First-principles data

GeSnO4 in Cmmm, (010) surface, 6.6 Å film
functional: PBE
EA: 6.42 eV

Bi3K2S6Tl in C2/m
functional: r²SCAN
cell volume per atom: 27.3 A^3/atom

S6Sn2Zr in C2/m
functional: PET-OMat-S+D3(BJ) (machine-learned potential)
cell volume per atom: 22.4 A^3/atom

C3GeSi4Sn4 in Cm
functional: PBE
cell volume per atom: 19.5 A^3/atom

GaInSSe in R3m, freestanding sheet, 1 layer
functional: PBE+D3(BJ)
calculated energy band gap: 1.30 eV

rutile-type CaBr2 in P42/mnm, (001) surface, 4.4 Å film
functional: PBE
EA: 2.60 eV

AlN3Sc2 in P21/m, Al-site Ga, 1 in 4
functional: HSE06
calculated largest eigenvalue gap in the neighborhood of the Fermi level: 1.515 eV
calculated highest occupied to lowest unoccupied eigenvalue gap: 1.515 eV

beta-OPb
functional: LDA
calculated largest eigenvalue gap in the neighborhood of the Fermi level: 1.804 eV
calculated highest occupied to lowest unoccupied eigenvalue gap: 1.804 eV
experiment: band gap 2.7 eV (at an unstated temperature)

CsCl-type LiAg in Pm-3m, (110) surface, 6.7 Å film
functional: PBE
nearest-neighbor distance averaged over all atoms: 2.699 Å
film thickness t from the outermost nuclear positions: 4.709 Å
minimum nearest-neighbour distance: 2.642 Å

zinc-blende CGe
functional: r²SCAN
bulk modulus B0: 195 GPa

AlNbO4 (010) in Cmmm, 6.5 Å film
functional: PBE
IP: 7.19 eV

K2NiF4-type F4K2Mn (001), 13.1 Å film
functional: PBEsol
EA: 1.09 eV

Sr2Pd3AuGe4 in C222
functional: PET-MAD-S 1.6 (machine-learned potential)
bulk modulus B0: 78 GPa

ordered HgS0.5Se0.5 (11-20) in P3m1, 4.3 Å film
functional: PBEsol
surface energy per unit area: 0.16 J m-2

BaP2Pd2 in P4/mmm
functional: WC
electronic density of states near the Fermi level (within about 0.4 eV): 0.335 states/eV per atom

ordered Ga0.75Al0.25P in I-42m
functional: revPBE+D3(BJ)
remark: doubtful: it includes the strain energy of another functional's geometry
E_form: -0.41 eV/atom

GeS8V4 in I-4m2, neutral vanadium vacancy, 26-atom cell, from the pure elements
functional: SevenNet-0 (machine-learned potential)
defect formation enthalpy ΔHf: 2.89 eV

r-BN in R3m, sheet, 1 layer
functional: HSE06
EA: 1.00 eV
experiment: BN (cubic, F-43m): electron affinity -0.3 eV

ordered In0.5Ga0.5Te in P-6m2, neutral In vacancy, 32-atom cell
functional: rev-vdW-DF2
calculated largest eigenvalue gap in the neighborhood of the Fermi level: 0.243 eV
calculated highest occupied to lowest unoccupied eigenvalue gap: 0.000 eV

K4P2Zn in R-3m
functional: r²SCAN
calculated energy band gap: 1.34 eV

AuCo in P4/mmm
functional: LAK
remark: doubtful: it includes the strain energy of another functional's geometry
mixing energy relative to Au and Co in the Fm-3m structure: 242.5 meV/atom

Cu2GaInO4 in P-3m1
functional: PBEsol
C33: 423.9 GPa
C44: 21.85 GPa

cubic Cs3AlF6 in Fm-3m, neutral Cs vacancy (6-fold site), 40-atom cell, from the pure elements
functional: PBE
remark: doubtful: it includes the strain energy of another functional's geometry
defect formation enthalpy ΔHf: 5.29 eV

ordered Hf0.5Zr0.5O2 (010) in Pc, 15.7 Å film
functional: r²SCAN
EA: 3.33 eV